Calculated properties

Crystal & Space group & Method & Formation energy [eV per atom] & experiment \\
\hline
AlZn$_2$Y$_3$Mg$_3$ & P$\bar{6}$2m & HSE06 & -0.31 & - \\
Zr$_2$La$_2$O$_7$ & Fd$\bar{3}$m & HSE06 & -3.65 & formation enthalpy -4102 kJ/mol (powder, 298 K, high-temperature oxide melt drop solution calorimetry) \\
VReP2 & P-3m1 & RPA@r²SCAN & -0.51 & - \\
ordered MgSe$_{0.25}$Te$_{0.75}$ & R3m & PET-OMAD-S (machine-learned potential) & -0.91 & - \\
half-Heusler PtScSb & - & r2SCAN & -1.32 & - \\
Ag3AsSe4 & P-43m & MS2 & 0.04 & - \\
Hf2SnS4Se2 & Cm & r²SCAN+D3(BJ) & -1.32 & - \\
Al$_6$GaInN$_8$ & P3m1 & PBEsol & -1.13 & - \\
ordered Ta$_{0.5}$Nb$_{0.5}$N & P$\bar{6}$2m & r2SCAN & -1.34 & - \\
Sc2HfPt2 & P-3m1 & TM & -0.83 & - \\
GaHg$_2$AgTe$_4$ & I$\bar{4}$2m & r2SCAN & -0.27 & - \\
W2MoSi & Ama2 & r2SCAN & -0.15 & - \\